| formula | symmetry | system | theory | remark | mean atomic volume [Å^3/atom] | measured |
|---|---|---|---|---|---|---|
| Ba2ZrTiO6 | P4/mmm | -3% biaxial strain in the (001) plane | PET-OMat-S (machine-learned potential) | - | 13.6 | - |
| ordered GaP0.75As0.25 | Cm, No. 8 | +3% uniaxial deformation along [010] | GFN1-xTB (tight binding) | - | 23.1 | - |
| CaF2 | P42/mnm | +3.6% biaxial strain in the (001) plane | PET-MAD-S 1.6+D3(BJ) (machine-learned potential) | - | 16.5 | unstrained CaF2 (Fm-3m): volume = 13.59 Å³/atom (diffraction) |
| Lu2AsBi | R-3m | - | DFT (PBEsol) | - | 25.3 | - |
| Fe3Ir2Co3Ga2 | P4mm | - | MACE-MPA-0 (machine-learned potential) | - | 12.7 | - |
| BaSi6N8 | Imm2 | +1% biaxial strain in the (100) plane | r2SCAN meta-GGA | - | 12.1 | - |
| fluorite-type Al2Pt | - | - | MEAM (force field) | - | 17.6 | volume = 17.20 Å³/atom (diffraction) |
| PbSe4W | P2/m, No. 10 | - | rev-vdW-DF2 | - | 24.6 | - |
| BaBiMnP | I4/mmm, No. 139 | -1.5% uniaxial deformation along [001] | DFT (PBE) | not the ground state | 27.6 | - |
| AuIn8Sb | C222 | - | DFT (PBE) | - | 27.5 | - |
| Ge5Si7 | P3m1 | - | DFT (PBE) | - | 21.7 | - |
| B1 AlN | - | - | DFT (PBE) | - | 8.4 | AlN (P63mc): volume = 10.43 Å³/atom (diffraction) |